First-principles data

Calculations on Al4Co5 (I4/mmm) (-3% biaxial strain parallel to (001)) with r2SCAN yield an electronic DOS in a window of about ±0.2 eV centered on the Fermi energy of 0.736 states/eV per atom, a near-E_F spin polarization of -44.06 % and a largest atomic spin magnetic moment of 1.235 μ_B. With LDA (VWN), we obtain for GaAu2Ti (P4/mmm) an electronic DOS in a window of about ±0.2 eV centered on the Fermi energy of 0.945 states/eV per atom, an average v_F of 3.873 10⁵ m/s and a largest atomic spin magnetic moment of 0.000 μ_B. With PBEsol, we obtain for Pt2LaSrP2 (P-3m1) an electronic DOS in a window of about ±0.2 eV centered on the Fermi energy of 0.222 states/eV per atom, a Voigt–Reuss–Hill shear modulus of 47.51 GPa, a Hill Young's modulus E_H of 124.2 GPa, an elastic tensor component C11 of 210.3 GPa, an elastic tensor component C12 of 116.5 GPa and an elastic tensor component C13 of 56.95 GPa. With HSE06, we obtain for SnPd2U2 (P4/mbm) an electronic DOS in a window of about ±0.2 eV centered on the Fermi energy of 0.584 states/eV per atom, a near-E_F spin polarization of 7.49 % and a largest atomic spin magnetic moment of 2.030 μ_B. In experiments on SnPd2U2 (P4/mbm), the ordered moment is 2 μB (for U, 10 K, neutron diffraction).